Simulation summary

r²SCAN gives pyrochlore O7Sn2Tm2 (remark: 4f levels left out) a calculated energy band gap of 3.55 eV.

r²SCAN gives AlNaTe2 (space group I4/mcm, #140) a ρ of 4.30 g cm⁻³, a signed distance to the hull of all other phases (positive above) of 12 meV/atom and a cohesive energy E_c of 3.13 eV/atom.

r²SCAN predicts that LiNbO2(0001) surface (space group P63/mmc, #194) (remark: may be polar) has a γ_surf of 2.28 J m-2.

r2SCAN+rVV10 predicts that Li3TbTe3 (space group R-3) has a formation energy from the elements of -1.35 eV/atom.

r2SCAN+rVV10 predicts that Si2Te (space group Pmmn) has a ρ of 4.05 g cm⁻³, a signed distance to the hull of all other phases (positive above) of 129 meV/atom, a cohesive energy E_c of 3.97 eV/atom and a N(E_F) of 0.12 per eV per atom.

vdW-DF3-opt2 predicts that BiInS (space group C2/m, #12) has a calculated energy band gap of 0.26 eV.

r²SCAN gives the (107) surface of Fe3Pt2 (space group I4/mmm) a γ_surf of 2.12 J m-2.

the RPA on formation and cohesion (on r2SCAN's orbitals) gives BPSi2 (space group I-42d, #122) a RPA energy of formation ΔE_f of -0.22 eV/atom and a RPA cohesive energy of 4.68 eV/atom.

derived from the RPA on formation and cohesion (on r2SCAN's orbitals) gives H4HfNb2 (space group I41/a, #88) a formation energy per hydrogen atom in the random phase approximation of -0.42 eV.

r²SCAN gives TiTaC2 (space group R-3m) an atomic volume of 10.6 A^3/atom.

r²SCAN predicts that the (100) surface of Ti5Sb (space group Cmmm) has a γ_surf of 1.65 J m-2.

r²SCAN gives MgGaF5 (space group C2221) (gap: G0W0, wavelength: 157, thickness: 500) a calculated Kane energy at the minimum direct band gap of 4.19 eV.

diffusion Monte Carlo on cohesion (with LDA's fixed nodes) gives B5O9Y (space group P21/c, #14) a DMC atomization energy per atom of 6.80 eV/atom.

r²SCAN gives Al3FeO8Sr2 (space group P21, #4) a modulus of rigidity (G) of 43 GPa and a Young's modulus of elasticity of 108 GPa.

r²SCAN predicts that CTi2Tl (space group P63/mmc, #194) has an atomic volume of 15.3 A^3/atom.

r2SCAN+rVV10 predicts that La3SiTe2 (space group Fddd) has a ρ of 5.91 g cm⁻³, a signed distance to the hull of all other phases (positive above) of -17 meV/atom, a cohesive energy E_c of 5.33 eV/atom and a N(E_F) of 0.38 per eV per atom.

When CoLaO3 (C2/c) is measured, the volume is 11.11 Å³/atom (diffraction). r2SCAN+U gives CoLaO3 (space group C2/c, #15) an atomic volume of 11.9 A^3/atom.

r²SCAN predicts that N3Sc2Zr (space group P-3m1, #164) has an atomic volume of 11.6 A^3/atom.

r2SCAN+rVV10 gives beta-NaFeO2-type CdGeN2 a ρ of 6.80 g cm⁻³, a signed distance to the hull of all other phases (positive above) of -26 meV/atom and a cohesive energy E_c of 3.91 eV/atom.

r²SCAN predicts that AsBiCa2O6 (space group Cmc21, #36) has a magnetization M of 0.00 μB per atom.

r²SCAN gives Co2Ga2Ge (space group P-3m1, #164) a min. optical phonon freq. (Γ point) of 144 cm^-1 and a highest zone-centre vibrational wavenumber excluding the longitudinal-optical (LO) shift of 283 cm^-1.

the RPA on formation and cohesion (on r2SCAN's orbitals) gives Mg2SeTe (space group P-4m2, #115) a RPA cohesive energy of 3.12 eV/atom and a RPA energy of formation ΔE_f of -1.29 eV/atom.

derived from the RPA on formation and cohesion (on r2SCAN's orbitals) predicts that MgCu2-type Zn2Zr has a compound formation energy per zinc atom in the random phase approximation of -0.42 eV.

r²SCAN gives AlCr4 (space group R-3m, #166) a magnetization M of 0.00 μB per atom.